Computed values

MnSnF4 (manganese tin fluoride) (C2/c) | PBE+U | volume: 17.9 Å³ per atom
Nb2PtNiSi2 (niobium platinum nickel silicide) (P2_1/m) | SevenNet-l3i5 (machine-learned potential) | volume: 14.6 Å³ per atom
CdI2-type Se2Sn | PET-MAD-S 1.6+D3(BJ) (machine-learned potential) | volume: 26.1 Å³ per atom; vs measured: volume 25.74 Å³/atom (diffraction)
Ta3V3GaGe (tantalum vanadium gallium germanide) (R3) | PBEsol | volume: 15.0 Å³ per atom
calcite-type ScBO3 (R-3c) | PBE | volume: 10.2 Å³ per atom; vs measured: volume 9.93 Å³/atom (diffraction)
4H-SnS2 (P63mc) | optB88-vdW | volume: 23.5 Å³ per atom
InGa2P3 (indium gallium phosphide) (P3m1), -2.4% biaxial strain in the (11-20) plane | PET-OMAD-S (machine-learned potential) | volume: 21.2 Å³ per atom
intermetallic Au2CoIn (P3m1) | PBEsol | volume: 16.5 Å³ per atom
ordered Ga0.6Al0.4Sb (R3m), at 1.5 GPa | PET-OMat-S (machine-learned potential) | volume: 29.2 Å³ per atom
Bi-IV (Cmce), -0.75% biaxial strain in the (100) plane | PBEsol | volume: 30.5 Å³ per atom; vs measured: unstrained Bi (R-3m): volume 34.99 Å³/atom (4 K, diffraction)
Lu2ScAlO6 (lutetium scandium aluminum oxide) (P4/mmm) | PBE | volume: 11.4 Å³ per atom
In4GaP2As3 (R3m), +0.5% biaxial strain in the (11-20) plane | GFN1-xTB (tight binding) | volume: 26.4 Å³ per atom
Pt8In2As (platinum indium arsenide) (P4/mmm) | PET-OMAD-S (machine-learned potential) | volume: 16.1 Å³ per atom
O2Si (C2/c), -1.6% biaxial strain in the (010) plane | non-SCC DFTB (tight binding) | volume: 13.4 Å³ per atom; vs measured: unstrained O2Si (C2/c): volume 17.22 Å³/atom (diffraction)
GeN8Si2Sn3 (Pm), +1.5% biaxial strain in the (100) plane | PBEsol | volume: 13.7 Å³ per atom
NaLiSO (P3m1) | PBEsol+D3(BJ) | volume: 15.7 Å³ per atom